Hf2Ge (I4/mcm), -3% uniaxial strain along [110]
functional: r2SCAN meta-GGA
lattice parameter along the a axis: 6.527 Å
lattice parameter c: 5.328 Å
ρ: 12.58 g/cm^3
mean nearest-neighbour distance: 2.757 Å
minimum first-shell coordination distance d_min of Ge: 2.664 Å
maximum first-shell Ge–neighbour separation r_max: 2.830 Å
expt.: unstrained Hf2Ge (CuAl2 type, I4/mcm): a = 6.574, c = 5.361 Å

Li2GeO3 (Cmc21)
functional: DFT (PBEsol)
lattice parameter along the a axis: 9.616 Å
lattice parameter b: 5.464 Å
lattice parameter c: 4.852 Å
ρ: 3.505 g/cm^3
mean nearest-neighbour distance: 1.809 Å
expt.: a = 9.634, b = 5.481, c = 4.843 Å (diffraction, on the paper's own axes), density = 3.5 g/cm³ (single crystal, 293 K, ultrasonic velocity)

Y2W (I4/mmm, tetragonal), at 8 GPa
functional: r2SCAN meta-GGA
lattice parameter along the a axis: 3.370 Å
lattice parameter c: 12.35 Å
ρ: 8.563 g/cm^3
mean nearest-neighbour distance: 2.942 Å
minimum first-shell coordination distance d_min of Y: 2.942 Å
maximum first-shell Y–neighbour separation r_max: 2.942 Å

TiNbSi4 (F222, orthorhombic), -3.6% uniaxial strain along [010]
functional: r2SCAN meta-GGA
lattice parameter along the a axis: 4.808 Å
lattice parameter b: 8.020 Å
lattice parameter c: 8.625 Å
ρ: 5.055 g/cm^3
mean nearest-neighbour distance: 2.535 Å
minimum first-shell coordination distance d_min of Nb: 2.581 Å

Sr2MnWO6 (P2_1/c, monoclinic)
functional: DFT (PBEsol)
remark: not the ground state
lattice parameter along the a axis: 5.624 Å
lattice parameter b: 5.646 Å
lattice parameter c: 9.717 Å
ρ: 6.724 g/cm^3
mean nearest-neighbour distance: 2.059 Å
β (conventional cell): 125.3 degrees
expt.: a = 5.68, b = 5.672 Å (295 K, neutron powder diffraction, on the paper's own axes); Sr2MnWO6 (cubic, (NH4)3FeF6 type, Fm-3m): density = 6.59 g/cm³ (calculated from lattice constant)

Cu6GeO8 (Fm-3m, cubic), at 6 GPa
functional: r2SCAN meta-GGA
lattice parameter along the a axis: 8.918 Å
ρ: 5.449 g/cm^3
mean nearest-neighbour distance: 1.894 Å

TaTiNb5Pd (Immm)
functional: r2SCAN meta-GGA
lattice parameter along the a axis: 6.477 Å
lattice parameter b: 6.510 Å
lattice parameter c: 6.573 Å
ρ: 9.584 g/cm^3
mean nearest-neighbour distance: 2.823 Å
minimum first-shell coordination distance d_min of Pd: 2.823 Å

Si3CGe2 (P-4m2)
functional: r2SCAN meta-GGA
lattice parameter along the a axis: 3.618 Å
lattice parameter c: 15.64 Å
ρ: 3.918 g/cm^3
mean nearest-neighbour distance: 2.191 Å

Ti4TaAl5 (P4/mmm), +0.8% biaxial strain in the (001) plane
functional: r2SCAN meta-GGA
lattice parameter along the a axis: 2.835 Å
lattice parameter c: 20.28 Å
ρ: 5.168 g/cm^3
mean nearest-neighbour distance: 2.835 Å
minimum first-shell coordination distance d_min of Ta: 2.835 Å
maximum first-shell Ta–neighbour separation r_max: 2.884 Å

Pb4AsSbBr2 (P2/m)
functional: r2SCAN meta-GGA
lattice parameter along the a axis: 7.748 Å
lattice parameter b: 4.484 Å
lattice parameter c: 7.918 Å
ρ: 7.574 g/cm^3
mean nearest-neighbour distance: 3.095 Å
β (conventional cell): 109.2 degrees

La2Pd3Au4 (Fmmm, orthorhombic), -1% biaxial strain in the (100) plane
functional: r2SCAN meta-GGA
lattice parameter along the a axis: 5.534 Å
lattice parameter b: 9.309 Å
lattice parameter c: 13.84 Å
ρ: 12.90 g/cm^3
mean nearest-neighbour distance: 2.827 Å
minimum first-shell coordination distance d_min of La: 3.129 Å

Ir8Ni3 (C2/m, monoclinic), +0.75% uniaxial strain along [001]
functional: r2SCAN meta-GGA
lattice parameter along the a axis: 8.439 Å
lattice parameter b: 3.727 Å
lattice parameter c: 9.694 Å
ρ: 19.31 g/cm^3
mean nearest-neighbour distance: 2.644 Å
minimum first-shell coordination distance d_min of Ni: 2.642 Å